Computed values

Calculations on C13H9NSe in P212121 (pressure: 2 GPa) with MACE-MPA-0+D3(BJ) (machine-learned potential) yield an average volume per atom of 9.9 Å³ per atom. Experimentally, C13H9NSe (P212121) at ambient pressure has a volume of 10.91 Å³/atom (163 K, diffraction).
With HSEsol, we obtain for AlGaO3 in R3c an average volume per atom of 8.9 Å³ per atom.
With revTPSS, we obtain for WCr4Al in F-43m an average volume per atom of 12.4 Å³ per atom.
Calculations on Li6UO6 in R-3m (+1% biaxial strain in the (0001) plane) with r²SCAN yield an average volume per atom of 11.6 Å³ per atom. When unstrained Li6UO6 (R-3m) is measured, the volume is 11.35 Å³/atom (diffraction).
With PBEsol, we obtain for ScVO3 in Pnma an average volume per atom of 9.9 Å³ per atom.
With BEEF-vdW, we obtain for Ta3CrW2C3 in P3m1 an average volume per atom of 12.8 Å³ per atom.
With HSE06, we obtain for Pd5Ag2Te in I4mm ([001] axis strained uniaxially by -2.4%) an average volume per atom of 16.6 Å³ per atom.
Calculations on Ga2AlB2As5 in Cm (-0.5% biaxial strain parallel to (010)) with PBEsol yield an average volume per atom of 18.7 Å³ per atom.
With PBEsol, we obtain for Mg3Zn3Se4Te2 in P3m1 an average volume per atom of 26.3 Å³ per atom.
Calculations on V2RhPd in P4/mmm with PET-OMat-S (machine-learned potential) yield an average volume per atom of 13.9 Å³ per atom.
Calculations on ScHf3C2Se2 in P3m1 with PBEsol yield an average volume per atom of 15.5 Å³ per atom.
Calculations on α-BaCu2Se2 (+1.2% biaxial strain parallel to (001)) with r²SCAN yield an average volume per atom of 22.0 Å³ per atom. As measured, unstrained BaCu2Se2 (Pnma) has a volume of 21.78 Å³/atom (diffraction).
With rVV10, we obtain for C8H6O4S2W in P-1 (pressure: 3 GPa) (remark: doubtful: the cell isn't fully relaxed) an average volume per atom of 11.3 Å³ per atom. When C8H6O4S2W (P-1) at ambient pressure is measured, the volume is 13.60 Å³/atom (100 K, diffraction).
With PET-OMat-S (machine-learned potential), we obtain for La5InSe4 in I4/m ([110] axis strained uniaxially by +2%) an average volume per atom of 30.1 Å³ per atom.
With r2SCAN+rVV10, we obtain for PbH4 in C2/c (at 2 GPa) an average volume per atom of 12.3 Å³ per atom.
Calculations on Fe2Ir5Ni2Si in P4/mmm with PET-OMat-S (machine-learned potential) yield an average volume per atom of 13.1 Å³ per atom.